First-principles data

We ran PET-OMat-S (machine-learned potential) on a neutral Al vacancy (VAl) (site 1 of 2) in ordered Ga0.5Al0.5As (#156) (in-plane strain: +2.4% biaxial, plane: (0001), cell size: 32 atoms, μ_i = μ_i(pure element)) and found that its ΔE_f is 3.61 eV. We ran LDA on an atomically thin sheet of ZrHf2S6 (#148) (1 monolayer) and found that its calculated band-gap energy is 1.01 eV. When a (110)-oriented surface of Mo (#229) (17.9 Å thin film) is calculated with r2SCAN, the WF is 4.61 eV. In experiments on it, the work function is 4.95 eV ((110) face). When the (111) surface of Ag (Fm-3m) (4.8 Å film) is calculated with SCC-DFTB (tight binding), the surface energy σ is 1.04 J/m^2. In the lab, Ag (Fm-3m) shows a mean surface energy of 1.14 J/m² (crystal-vapor). When a (10-10)-oriented surface of Mo2W (#164) (3.8 Å thin film) is calculated with LDA, the surface energy σ is 3.44 J/m^2. We ran r2SCAN on a neutral Li-on-P antisite (LiP) in NiLiP2O7 (#5) (periodic cell with 33 atoms) and found that its mean outward relaxation of the nearest neighbours around the defect is 0.350 angstrom and its maximum change in position of a host atom is 0.833 angstrom. We ran r2SCAN on an atomically thin sheet of ordered Sn0.5Ge0.5O and found that its direction-averaged hole mass m_h (harmonic mean) is 1.454 m_e. When a (101)-oriented surface of InCu2La2 (#127) (7.1 Å thin film) is calculated with PET-OMat-S (machine-learned potential), the surface energy σ is 0.90 J/m^2. We ran PBEsol on a neutral Al vacancy (VAl) in wurtzite AlN (periodic cell with 36 atoms) and found that its net μ_spin per cell is 3 Bohr magnetons and its largest local spin magnetic moment μ_spin is 0.434 Bohr magnetons. We ran PBE+D3(BJ) on a neutral Br vacancy (VBr) in Cs3BrI2 (#65) (periodic cell with 24 atoms) and found that its calculated widest DOS gap near the Fermi level E_F is 3.299 eV and its calculated energy of the lowest unoccupied state relative to the highest occupied state is 0.000 eV. We ran PBE on a (10-11)-oriented surface of trigonal GeSb2Te4 (3.7 Å thin film) (remark: doubtful) and found that its near-Fermi-level density of states (DOS, window half-width ≈ 0.2 eV) is 0.510 states/eV per atom. We ran SevenNet-0 (machine-learned potential) on F substituting for O in ilmenite-type LiNbO3 (R-3) (1 in 24) and found that its ΔE_sub is -1.02 eV. When a Sn-on-Sb substitution (SnSb) in cubic GaSb (1-in-16 replacement) is calculated with PBE+D3(BJ) (remark: doubtful: it includes the strain energy of another functional's geometry), the ΔE_sub is 0.47 eV. We ran PET-OMat-S (machine-learned potential) on a neutral Pt-on-Rh antisite in RhPt (P4/mmm) (32-atom cell, Rh-rich) and found that its ΔE_f is 0.07 eV. We ran r2SCAN on a (001)-oriented surface of rutile ZnF2 (#136) (6.3 Å thin film) and found that its ionization energy is 8.26 eV. When VTi3Si2Ge2 (#47) is calculated with r2SCAN, the near-Fermi-level density of states (DOS, window half-width ≈ 0.4 eV) is 0.591 states/eV per atom.